Calculated properties

formula	space group	functional	mean atomic volume [Å³ per atom]	experiment
hexagonal Cr2P (dichromium phosphide)	P-62m	DFT-r2SCAN	13.2	Cr2P (Imm2): volume = 12.10 Å³/atom (diffraction)
rhombohedral In4AuNi2	R-3m	DFT-r2SCAN	19.7	-